Pb4SnS5 (I4/mmm) | r2SCAN+rVV10 | formation energy: -0.62 eV per atom
Sc2TiPt3 (Immm), (001) surface | DFT (PBEsol) | surface energy: 1.31 J/m²
HfTiInC (P3̄m1) | DFT (r2SCAN) | shear modulus: 102 GPa | Young's modulus: 245 GPa
InMoO4 (Cmmm), neutral O vacancy | DFT (r2SCAN) | change of the net moment by a vacancy: 0.00 μB
ABW-type RbAlSiO₄ | DFT (r2SCAN) | density: 3.16 g/cm³ | energy above competing phases: -49 meV/atom | cohesive energy: 5.93 eV/atom; vs experimental value: density 3.14 g/cm³
Mo₇SF₄₈ (Im3̄m) | HSE06+D3 | formation energy: -2.38 eV per atom
Tl2TeS4 (P21/c) | r2SCAN+rVV10, without spin-orbit coupling, over all directions | electron effective mass: 1.00 electron masses
Ta₂VC₂ (R3̄m), dilute P solute | DFT (r2SCAN) | heat of solution of P on C's site: 0.93 eV | heat of solution of P on C's site at saturation: 2.55 eV | change of volume by one atom of P on C's site: 9.1 Å³
Li₄Ti₂V₃O₁₀ (P1̄), (001) surface, on: anion | r2SCAN+U | adsorption energy of H on an anion: 0.82 eV
MoSb₃C₈N₈H₂₀F₂₄ (P1) | r2SCAN+rVV10 | shear modulus: 10 GPa | Young's modulus: 25 GPa
CaS₃ (P4̄2₁m) | DFT (r2SCAN) | bulk modulus: 45 GPa
L10 PdZn (P4/mmm), (101) surface | DFT (r2SCAN) (remark: on (101), S next to Zn, H to Pd) | energy of H2S's fragments side by side in r2SCAN: -0.65 eV
Ga₂GeO₅ (Cmcm) | DD-r2SCANH with spin-orbit coupling | excess of the least direct gap over the band gap by DD-r2SCANH: 0.22 eV
LiScGeO₄ (Pnma) | TASK | calculated excess of the least direct gap over the band gap in TASK: 0.05 eV
AgCdGaTe₃ (Cm) | DFT (r2SCAN) | formation energy: -0.40 eV per atom
BaSiF6 (R-3m) | DFT (r2SCAN) | volume: 13.1 Å³ per atom; vs experimental value: volume 13.08 Å³/atom (diffraction)
Pr5Si4 (P41212) | DFT (r2SCAN) (remark: 4f moments left out) | largest atomic moment: 0.25 μB | magnetisation: 0.09 T | size of the spin polarisation at Fermi level: 21 %
CuHg2AlSe4 (I-4) | r2SCAN+rVV10 | calculated least direct gap: 0.15 eV
In₂TeSe₂ (R3̄m) | r2SCAN+rVV10 | magnetic moment: 0.00 μB per atom
Na₃TlFe₂O₆ (C2/m), ion: Li, by: interstitial, directions: 1 | a search for hops corrected in HSE06 (with a learned potential, which alone relaxed some or all structures) | migration barrier for interstitial Li along the easiest path, by HSE06: 0.587 eV
CuNi₇Ta₁₆O₄₈ (P1̄), (001) surface | r2SCAN+U | surface energy: 1.29 J/m²
La₃Cu₃Sb₄ (I4̄3d) | DFT (r2SCAN) | density: 7.52 g/cm³ | energy above competing phases: -6 meV/atom | cohesive energy: 4.31 eV/atom
Y36TaW5O72 (P-1) | DFT (r2SCAN) (remark: the magnetic order is undecided) | largest atomic moment: 0.04 μB | magnetisation: 0.01 T | size of the spin polarisation at Fermi level: 65 %
MgGeP2 (I-42d) | HSEsol | magnetic moment: 0.00 μB per atom